According to SevenNet-l3i5 (machine-learned potential), Al3 N8 V3 (Pm, No. 6) (+1% biaxial strain in the (100) plane) has a V/N of 12.2 Å³ per atom.
At the DFT (r2SCAN) level, ordered Zr0.5Ti0.5S2 (P-4m2, No. 115) (at 12 GPa) shows a V/N of 17.7 Å³ per atom.
According to PET-OMat-S (machine-learned potential), In4P3As (Cm) has a V/N of 27.2 Å³ per atom.
According to PET-OMAD-S (machine-learned potential), Al3 As3 B2 Bi2 (R3m, No. 160) (at 4 GPa) has a V/N of 20.8 Å³ per atom.
According to DFT-PBEsol, WCrO6 (P4/mmm) has a V/N of 12.8 Å³ per atom.
At the PET-OMat-S (machine-learned potential) level, Ir3 Mn4 Rh1 Si4 (Pm, No. 6) (-2.4% uniaxial strain along [010]) shows a V/N of 13.9 Å³ per atom.
Experiment gives RuAs2 (Pnnm) a volume of 16.61 Å³/atom (diffraction). At the LAK level, anduoite (ruthenium diarsenide) shows a V/N of 17.5 Å³ per atom.
According to DFT-PBE, ordered GeS0.5Se1.5 (C2, No. 5) (+0.8% uniaxial strain along [001]) has a V/N of 28.8 Å³ per atom.
According to DFT-PBEsol, C1 V1 Zr2 (P6_3/mmc, No. 194) has a V/N of 15.9 Å³ per atom.
At the DFT-PBE level, Nb1 O8 Ti2 Zr1 (C222, No. 21) shows a V/N of 12.9 Å³ per atom.
At the PET-OMat-S (machine-learned potential) level, Hf1 N2 Nb1 (C2/m, No. 12) (+2.4% uniaxial strain along [100]) shows a V/N of 11.4 Å³ per atom.
According to PET-OMAD-S (machine-learned potential), CaZrCd4Sb4 (P2/m) (remark: doubtful: it relaxed to a cell whose proportions differ from the given one's by over 8%) has a V/N of 26.4 Å³ per atom.
In experiments on YTaO4 (P2/c), the volume is 12.22 Å³/atom (diffraction). At the DFT-PBEsol level, yttrium orthotantalate (Imm2, No. 44) shows a V/N of 21.7 Å³ per atom.
According to PET-OMat-S (machine-learned potential), Cr3 Li4 Ni1 O8 (R-3m, No. 166) (remark: not the ground state) has a V/N of 9.1 Å³ per atom.
At the Stillinger-Weber (force field) level, ordered CdSe0.75Te0.25 (Cm, No. 8) shows a V/N of 29.2 Å³ per atom.
According to DFT-PBE, Na3FeAl9Si5 (P-62m) has a V/N of 17.6 Å³ per atom.
Experiment gives K1 Li1 Te1 (P4/nmm) a volume of 30.12 Å³/atom (diffraction). At the r2SCAN+D3(BJ) level, K1 Li1 Te1 (P4/nmm, No. 129) shows a V/N of 29.2 Å³ per atom.
According to EAM (force field), Co6 Mo1 Ta1 (P4/mmm, No. 123) (+4.5% biaxial strain in the (001) plane) has a V/N of 12.4 Å³ per atom.
At the DFT-PBE level, ordered Hf0.75Zr0.25O2 (I-42m, No. 121) shows a V/N of 11.3 Å³ per atom.
As measured, LiAlO2 (P41212) has a volume of 10.43 Å³/atom (345 K, diffraction). According to PBEsol+D3(BJ), α-lithium metaaluminate has a V/N of 8.0 Å³ per atom.
According to DFT-PBEsol, PtNiCu2 (Cm) has a V/N of 12.2 Å³ per atom.
According to DFT (r2SCAN), Hf2 Mo1 N4 Nb1 (P-6m2, No. 187) has a V/N of 10.9 Å³ per atom.
According to vdW-DF-cx, Co1 Ir1 Mn1 Si1 (F-43m, No. 216) has a V/N of 12.3 Å³ per atom.
According to DFT-PBE, Fe1 Li1 O4 Pd2 (C2/m, No. 12) has a V/N of 10.7 Å³ per atom.